First-principles data

When WS2 (R3m) is measured, the ionisation energy is 5.74 eV (film, 1 layer). LDA gives a two-dimensional (2D) nanosheet of WS₂ [P6₃/mmc, #194] (thickness of 5 layers) a VBM depth below vacuum of 4.99 eV.